First-principles data

the tungsten tantalum carbide WTaC2 in Imm2, No. 44 was studied in SevenNet-0 (machine-learned potential), where its energy of formation equals -0.18 eV/atom. the Li-Cu compound Li3Cu in Pm-3m, No. 221 was studied in PET-OMAD-S (machine-learned potential), where its energy of formation equals 0.06 eV/atom. Within PET-OMat-S (machine-learned potential), the nickel titanium sulfide Ni3Ti2S2 in R-3m, No. 166 is found to have an energy of formation of -0.45 eV/atom. rock-salt HfC in Fm-3m was studied in DFT (r2SCAN), where its energy of formation equals -1.14 eV/atom. Experiment gives HfC (Fm-3m) a formation enthalpy of -208 kJ/mol (298 K). the yttrium scandium indium nitride YScInN3 in P3m1, No. 156 was studied in DFT (PBEsol), where its energy of formation equals -1.24 eV/atom. Within PET-MAD-S 1.6 (machine-learned potential), YPS4 (yttrium thiophosphate) in I-4, No. 82 is found to have an energy of formation of -1.10 eV/atom. Within WC, the Ag-Cu-Sn compound AgCuSn2 in P-3m1, No. 164 is found to have an energy of formation of -0.04 eV/atom. Within DFT (PBE), AuPd2InSn2 in P-3m1 (remark: doubtful: it includes the strain energy of another functional's geometry) is found to have an energy of formation of -0.26 eV/atom. Ti3BPb in Pm-3m, No. 221 was studied in DFT-LDA, where its energy of formation equals -0.40 eV/atom. Within DFT (PBE), the Ti-Ag-Cu-Al compound TiAgCuAl in P4mm, No. 99 (remark: doubtful: it includes the strain energy of another functional's geometry) is found to have an energy of formation of -0.14 eV/atom. the lithium gold germanide Li2AuGe in F-43m, No. 216 was studied in PBEsol+D3(BJ) (remark: doubtful: it includes the strain energy of another functional's geometry), where its energy of formation equals -0.56 eV/atom. Within DFT (PBE), L12 Au3Cu is found to have an energy of formation of -0.03 eV/atom. Experimentally, Au3Cu (phase not stated) has a formation enthalpy of -16.1 kJ/mol (298 K). RuB2-type osmium diboride was studied in DFT (r2SCAN), where its energy of formation equals -0.23 eV/atom. SnGe4Pb in I-4m2, No. 119 was studied in DFT (PBEsol), where its energy of formation equals 0.13 eV/atom. the lithium copper gallium telluride LiCuGa2Te4 in I-4, No. 82 was studied in DFT (PBEsol), where its energy of formation equals -0.40 eV/atom. Within PET-OMAD-S (machine-learned potential), the indium gallium antimonide InGa3Sb4 in P-4m2, No. 115 is found to have an energy of formation of -0.10 eV/atom.